| Crystal | Space group | System | experiment | Theory | Result |
|---|---|---|---|---|---|
| LiAlGe | F-43m | - | volume 17.81 Å³/atom (293 K, diffraction) | r2SCAN | volume 17.9 Å³/atom |
| cuprite Cu2O | - | - | band gap 2.1 eV (298 K) | r2SCAN | theoretical smallest direct gap 0.784 eV |
| SrNi2As2 | I4/mmm | - | a = 4.148, c = 10.231 Å (ThCr2Si2-type collapsed tetragonal, single crystal, 300 K, single-crystal XRD) | PBE | mass per unit volume 6.408 g/cm3; mean nearest-neighbour (NN) spacing 2.561 Å; lattice parameter a 4.155 Å; cell length c 10.65 Å; average Sr-site bond length (16 nearest neighbors) 3.341 Å |
| Lu2TaNbO8 | P2 | -2.25% uniaxial strain along [100], other dimensions held | - | PBE | CBM effective mass 5.08 m₀ |
| ordered AlP0.6As0.4 | I-4m2 | on the lattice of Ga5P3As2 | - | HSE06 | theoretical smallest direct gap 2.350 eV |
| SnReS4 | P-6m2 | +3% uniaxial strain along [1-100] | - | PBE+D3(BJ) | theoretical bandgap energy 0.00 eV |
| MgGeZn2O4 | P3m1 | - | - | r2SCAN | hole effective mass (harmonic mean over directions) 2.668 m₀ |
| AgCuHg | Imma | - | - | PW91 | theoretical bandgap energy 0.00 eV |
| ordered ZnS0.5Se0.5 | P63mc | - | - | PBEsol | volume 20.8 Å³/atom |
| HFeSe2 | Cmcm | - | - | PBEsol | E_f -0.10 eV/atom |
| GaAlN2 | P3m1 | - | - | HSE06@PBE | theoretical bandgap energy 4.22 eV |
| ordered Sb2Se1.5S1.5 | Pmn21 | -0.8% biaxial strain in the (010) plane | - | PBE+D3(BJ) | maximum first-shell bond length around selenium 3.034 Å; out-of-plane strain normal to (010) 0.828 % |